Calculated properties

| formula | space group | system | expt. | theory | theoretical band gap E_g [eV] |
|---|---|---|---|---|---|
| Sn2PbTeO4Br2 | Amm2 | - | - | MS2 | 1.4 |
| RhPoAt | C2/m | sheet, 2 layers | - | N12-SX | 0.9 |
| BaPd4Ge4 | I4/m, No. 87 | (0 0 1) surface plane, film 7.2 angstroms in thickness | - | HSE06 | 0.0 |
| Lu2Cu2In | P4/mbm | - | - | BEEF-vdW | 0.0 |
| MgPd2 | Pnma, No. 62 | (0 1 0) surface plane, film 8.2 angstroms in thickness | - | r2SCAN | 0.0 |
| ZrTiSn | I4/mmm | - | - | HISS | 0.0 |
| Mg2ZnSi | - | (010) slab, approximately 8 Å thick, indexed in the unit cell of the ordered structure | - | AM05 | 0.0 |
| Au6CuAl2 | Fmmm | (001) surface, 12.4 Å film | - | HSE06 | 0.0 |
| PdZrMoSe6 | Cm, No. 8 | - | - | HSE06+D3(BJ) | 0.0 |
| CuHg2AlS4 | I-4 | - | - | HSEsol | 1.3 |
| SnSSe | Pmc21, No. 26 | - | SnSSe (alloy, P-3m1): band gap 1.59 eV (nanostructure, diffuse reflectance) | HSE06+D3(BJ) | 1.3 |
| PtCu2Al | F-43m, No. 216 | (1 1 0) surface plane, film 6.3 angstroms in thickness | - | PBEsol | 0.0 |